Simulation summary

compound & symmetry & functional & result & expt. \\
\hline
orthorhombic AlPd₆Ni & Cmmm, #65 & r²SCAN & largest spin magnetic moment in an atom-centered sphere 1.20 Bohr magnetons & - \\
cubic Fe₆MgLa₁₂ & Im-3, #204 & r²SCAN & largest spin magnetic moment in an atom-centered sphere 2.34 Bohr magnetons & - \\
orthorhombic RuCr & Cmmm, #65 & r²SCAN & largest spin magnetic moment in an atom-centered sphere 1.90 Bohr magnetons & - \\
pentlandite-type RhCo₈S₈ & - & r²SCAN & largest spin magnetic moment in an atom-centered sphere 0.43 Bohr magnetons & - \\
trigonal Cr₂PtTe₆ & P-31m, #162 & r²SCAN+rVV10 & largest spin magnetic moment in an atom-centered sphere 3.07 Bohr magnetons & - \\
monoclinic CuFeP₂O₈ & P2₁/m, #11 & r²SCAN+U & largest spin magnetic moment in an atom-centered sphere 3.98 Bohr magnetons & - \\
orthorhombic CoPO₄ & C222₁, #20 & r²SCAN+U & largest spin magnetic moment in an atom-centered sphere 2.90 Bohr magnetons; average spin splitting in the highest 1 eV of occupied states 0.039 eV; average spin splitting in the lowest 1 eV of unoccupied states 0.006 eV; energy of the lowest competing magnetic order relative to the lowest altermagnetic order 6.8 meV per magnetic atom & CoPO4 (Pnma): ordered moment 3.1 μB (for Co, neutron powder diffraction) \\
tetragonal Au₂Yb & I4/mmm, #139 & r²SCAN & largest spin magnetic moment in an atom-centered sphere 0.34 Bohr magnetons & - \\
cubic TcK₂Cl₆ & Fm-3m, #225 & r²SCAN+rVV10 & largest spin magnetic moment in an atom-centered sphere 2.06 Bohr magnetons & - \\
Y2MnFe2 & Pmmn & r²SCAN & largest spin magnetic moment in an atom-centered sphere 3.52 Bohr magnetons & - \\
Mn2Pd8In & C2/m & r²SCAN & largest spin magnetic moment in an atom-centered sphere 4.15 Bohr magnetons & - \\
monoclinic Ga₃Cr₂Nb₄C₃ & C2/c, #15 & r²SCAN & largest spin magnetic moment in an atom-centered sphere 1.95 Bohr magnetons; energy of the lowest competing magnetic order relative to the lowest altermagnetic order -92 meV per magnetic atom & - \\
tetragonal AgFe₂Hf₃ & P4/mmm, #123 & r²SCAN & largest spin magnetic moment in an atom-centered sphere 1.46 Bohr magnetons & - \\
tetragonal Pd₃CoY₄ & P4/mmm, #123 & r²SCAN & largest spin magnetic moment in an atom-centered sphere 1.56 Bohr magnetons & - \\
monoclinic MnCa₃O₄ & C2/m, #12 & r²SCAN+U & largest spin magnetic moment in an atom-centered sphere 4.34 Bohr magnetons & - \\
triclinic Mg₇Cu₂O₉ & P-1, #2 & r²SCAN & largest spin magnetic moment in an atom-centered sphere 0.63 Bohr magnetons & - \\
MnNiSb2 & P-3m1 & r²SCAN & largest spin magnetic moment in an atom-centered sphere 3.85 Bohr magnetons & - \\
cubic PuYbRa₂O₆ & Fm-3m, #225 & r²SCAN+U & largest spin magnetic moment in an atom-centered sphere 2.77 Bohr magnetons & - \\
orthorhombic CH₇ClCuN₂O₆ & Pnma, #62 & r²SCAN+U+rVV10 & largest spin magnetic moment in an atom-centered sphere 0.69 Bohr magnetons; energy of the lowest competing magnetic order relative to the lowest altermagnetic order -4.3 meV per magnetic atom & - \\
hexagonal FeMoP₂ & P6₃/mmc, #194 & r²SCAN & largest spin magnetic moment in an atom-centered sphere 1.81 Bohr magnetons; average spin splitting in the highest 1 eV of occupied states 0.028 eV; average spin splitting in the lowest 1 eV of unoccupied states 0.040 eV; maximum spin polarisation of the current 0.0 %; energy of the lowest competing magnetic order relative to the lowest altermagnetic order 4.5 meV per magnetic atom & - \\
RbAg2ThCl8 & P-1 & r²SCAN+rVV10 & largest spin magnetic moment in an atom-centered sphere 0.13 Bohr magnetons & - \\
Li2RuF6 & P42/mnm & r²SCAN & largest spin magnetic moment in an atom-centered sphere 1.17 Bohr magnetons; energy of the lowest competing magnetic order relative to the lowest altermagnetic order -0.7 meV per magnetic atom & - \\
monoclinic TaCrO₄ & C2/m, #12 & r²SCAN+U & largest spin magnetic moment in an atom-centered sphere 2.38 Bohr magnetons & - \\
hexagonal URb₂Si₃O₉ & P6₃/m, #176 & r²SCAN+U & largest spin magnetic moment in an atom-centered sphere 1.69 Bohr magnetons; average spin splitting in the highest 1 eV of occupied states 0.000 eV; average spin splitting in the lowest 1 eV of unoccupied states 0.00 eV; energy of the lowest competing magnetic order relative to the lowest altermagnetic order 0.0 meV per magnetic atom & - \\